First-principles data

Within r²SCAN, hexagonal YGaO3 (P63cm) is found to have a self-trapped hole level depth of 2.46 eV and an energy gain upon hole self-trapping of 1.041 eV. Within r²SCAN, Nd₆RhTe₅ (C2/m, #12) is found to have a formation energy from the elements of -1.55 eV atom⁻¹. Within HSE06, LiTaTeO₆ (R3, #146) is found to have a calculated E_gap of 4.42 eV. Within r²SCAN, CaGa₄ (I4/mmm, #139) is found to have a mass per unit volume of 5.34 g/cm³, an E_hull (compound itself excluded from the hull) of -26 meV per atom, a cohesive energy Ec of 3.11 eV atom⁻¹ and a total DOS at the Fermi energy of 0.15 per eV per atom. Within r²SCAN, Dy₅Si₂B₈ (P4/mbm, #127) is found to have a mean atomic volume of 14.1 Å3/atom. Within PET-MAD, on structures that it relaxed and DFT didn't, a (101̄1)-oriented surface of V₃Mo₃Ge₂ (R32, #155) (remark: on (10−11), with the saddle 0.48 eV below the gas) is found to have a dissociative adsorption barrier of gas-phase H₂O (MLIP, on MLIP-relaxed structures) of 0.00 eV. Within r²SCAN (on a learned potential's structures, which DFT didn't relax again where its forces were small, with any size correction from that potential's own relaxations), Sm2MnRhO6 (P-1) (ion: Cu, by: interstitial, directions: 1) (remark: here with no correction for the supercell's size) is found to have a copper interstitial migration energy along the most favorable pathway of 1.201 eV. Within HSE06, CaSnTeO6 (P312) is found to have a calculated Eg^dir of 4.84 eV and a calculated SOC-corrected band gap of 4.58 eV. Within r²SCAN, rock-salt lanthanum monoselenide is found to have a bulk modulus B0 of 73 GPa. Measurements on LaSe (Fm-3m) find a bulk modulus of 74 GPa. Within r²SCAN+rVV10, RbCuZrTe3 (Cmcm) is found to have a mass per unit volume of 5.68 g/cm³, an E_hull (compound itself excluded from the hull) of -33 meV per atom and a cohesive energy Ec of 4.01 eV atom⁻¹. In₃SiCN₃ (Pm, #6) was studied in HSE06, where its formation energy from the elements equals -0.02 eV atom⁻¹. Bi4TeSe2 (R-3m) was studied in r²SCAN+D4, where its mass per unit volume equals 8.25 g/cm³, its E_hull (compound itself excluded from the hull) equals 26 meV per atom and its total DOS at the Fermi energy equals 0.02 per eV per atom. ErUN2 (P4/mmm) was studied in r²SCAN, where its mass per unit volume equals 12.58 g/cm³, its E_hull (compound itself excluded from the hull) equals 33 meV per atom and its total DOS at the Fermi energy equals 0.37 per eV per atom. Cu₂ZnSiTeSe₃ (Cm, #8) was studied in HSE06, where its calculated Eg^dir equals 1.37 eV, its calculated SOC-corrected band gap equals 1.29 eV, its mass per unit volume equals 5.33 g/cm³ and its E_hull (compound itself excluded from the hull) equals 17 meV per atom. Within HSE06, Ag2HgGeSe4 (I-4) is found to have a calculated Eg^dir of 0.81 eV and a calculated SOC-corrected band gap of 0.71 eV. Bromine at an interstitial site in CuCd₂GaSe₄ (I4̄2m, #121) was studied in r²SCAN+rVV10, against HSE06's band edges, where its donor CTL below the CB minimum equals 0.54 eV, its energy of the defect's acceptor level (E_VBM = 0) equals 1.14 eV and its deepest defect level measured from the nearest band edge equals 0.54 eV. La₂Pt₃CuSi₄ (P4̄m2, #115) was studied in r²SCAN, where its mass per unit volume equals 9.55 g/cm³, its E_hull (compound itself excluded from the hull) equals -16 meV per atom, its cohesive energy Ec equals 5.81 eV atom⁻¹ and its total DOS at the Fermi energy equals 0.40 per eV per atom. TiCrC₂ (P6₃/mmc, #194) was studied in PBEsol, where its formation energy from the elements equals -0.51 eV atom⁻¹. Within r²SCAN, phoenicochroite (basic lead chromate) is found to have a formation energy from the elements of -1.67 eV atom⁻¹. Experiment gives it a formation enthalpy of -1172 kJ/mol (298.15 K, acid solution calorimetry). Within r²SCAN, the (111) surface of Pd5TlS (P4/mmm) is found to have a surface energy per unit area of 1.00 J/m². Within a hydrogen-like model (on r²SCAN's band mass), boron on the beryllium site in BeZnGe₂As₄ (I4̄2m, #121) (remark: a hydrogen-like estimate) is found to have a donor CTL below the CB minimum of 0.01 eV and a deepest defect level measured from the nearest band edge of 0.01 eV. Within r²SCAN, against HSE06's band edges, tungsten on the vanadium site in LaV₃O₉ (P2₁/m, #11) is found to have a donor CTL below the CB minimum of 0.87 eV, a deepest defect level measured from the nearest band edge of 0.87 eV, a defect luminescence band maximum of 2.56 eV and a classical capture barrier of 2.11 eV. Within a hydrogen-like model (on r²SCAN+rVV10's band mass), mercury on the aluminum site in ordered In₀.₈₇₅Al₀.₁₂₅As (F4̄3m, #216) (remark: a hydrogen-like estimate) is found to have an energy of the defect's acceptor level (E_VBM = 0) of 0.04 eV and a deepest defect level measured from the nearest band edge of 0.04 eV. Within HSE06, as a correction to r²SCAN+rVV10, a (001)-oriented surface of LiCuSe₂ (P2₁/c, #14) is found to have an IP_HSE06 of 4.89 eV and a HSE06 electron affinity of the most stable surface of 3.55 eV.